Computed values

formula  space group  case  theory  remark  net magnetic moment [μB/atom]  measured
Zr6CuAs2  -  (10-10) film, about 13 Å thick (on the ordered crystal's own axes), with Ti for the outermost Zr  DFT-HSE06  -  0.3  -
CeAu4Zn2  I4/mmm  -  MS-PBEl  doubtful: the cell isn't fully relaxed  0.1  -
MgLa$_2$IrO$_6$  -  thin (010)-oriented layer, approx. thickness 8 Å, Se instead of the outermost O  optB88-vdW  -  0.0  -
rocksalt NpAs  -  (001) facet, d$_{slab}$ = 11.4 Å  PBEsol+SOC  -  1.7  -
LiTi$_3$Co$_8$Si$_4$  Pm$\bar{3}$m, #221  -  OFR2  -  0.3  -
L10 FeNi  P4/mmm  -  DFT-PBEsol  -  1.6  FeNi (alloy, Fm-3m): saturation moment per atom 1.64 μB (magnetic induction)
HfVSn$_2$O$_8$  Immm, #71  -  DFT-PBEsol  -  0.1  -
CeCd$_3$  I4/mmm, #139  -  SCAN+rVV10  -  0.3  -
MnCO3 (manganous carbonate)  P2/c  (0 0 1) surface, 11.6 Å thick film  DFT-HSE06  not the ground state  1.0  -
PtNi2Ag3O6  C2/m  (010) surface, 4.5 Å film  DFT-PBEsol  -  0.2  -
NpSeO5  P21/m  sheet, 1 layer  PBEsol+U+D4  -  0.1  -
Mn$_4$FePtNi$_4$  -  thin (110)-oriented layer, approximately 9 Å thick, indexed in the ordered unit cell, with Cr on the outermost Mn sites  DFT-PBEsol  -  2.1  -
Ta2Fe3Co  P63/mmc  (10-10) surface, 8.1 Å film  DFT-PBEsol  -  0.7  -
Mn$_2$Co$_3$NiAu$_2$N  Fmm2, #42  -  DFT (LDA)  -  1.0  -
Fe$_3$Co$_8$Ni$_2$  C2/m, #12  -  SCAN+rVV10  -  1.8  -
GdP  Fm-3m  (001) surface, 11.3 Å film  DFT (LDA)  -  3.5  -
Y$_2$FeGa$_6$  Fm$\bar{3}$m, #225  (111) facet, d$_{slab}$ = 9.9 Å  DFT-HSE06  -  0.3  -
Fe$_4$Pd$_5$  I4/mmm, #139  (100) facet, d$_{slab}$ = 8.0 Å  DFT-HSE06  -  1.6  -
Rb2NaCuF6  Fm-3m  -  DFT-r2SCAN  -  0.2  -
Ag$_2$Cu$_2$TeO$_6$  C2/m, #12  -  DFT-HSE06  not the ground state  0.2  -
PuOs$_2$Si$_2$  I4/mmm, #139  (100) facet, d$_{slab}$ = 8.2 Å  PBEsol+SOC  -  0.9  -
Ir2Co  C2/m  -  DFT-HSE06  -  0.9  -
α-NdB$_3$O$_6$  -  -  HSE12  -  0.3  -
Ti2Pd2Sn  R-3m  (10-11) surface, 7.4 Å film  DFT-PBEsol  -  0.3  -
GdGa$_2$  P6/mmm, #191  (11$\bar{2}$0) facet, d$_{slab}$ = 8.4 Å  DFT (LDA)  -  2.4  -
Rb2CrCl4  I4/mmm  (100) surface, 12.4 Å film  r2SCAN+rVV10  -  0.6  -
MnV$_2$S$_6$  C2/m, #12  two-dimensional (2D) nanosheet, 2 ML  r2SCAN+D3(BJ)  -  0.5  -
BaRu$_2$O$_8$  C2/m, #12  (110) facet, d$_{slab}$ = 9.4 Å  DFT-HSE06  -  0.2  -
Ti2Fe3Pt4  C2/m  -  HISS  -  1.1  -
MnFe$_7$  Cmmm, #65  (010) facet, d$_{slab}$ = 3.9 Å  DFT-PBEsol  doubtful  2.1  -
Mn2YPN(1 0 0) surface  Cmcm, #63  5.4 Å thick film  DFT-HSE06  -  1.6  -
PdCrO$_4$  I4$_1$md, #109  (110) facet, d$_{slab}$ = 4.5 Å  DFT-HSE06  -  0.0  -